First-principles data

Gd$_2$Ir$_3$Rh$_3$C$_2$ [No. 166], m/n superlattice, m = 1, n = 1 by DFT-PBEsol => atomic volume 14.4 A^3/atom
clausthalite (PbSe) by DFT-HSE06 => atomic volume 29.4 A^3/atom; vs observed: volume = 28.45 Å³/atom (120 K, diffraction)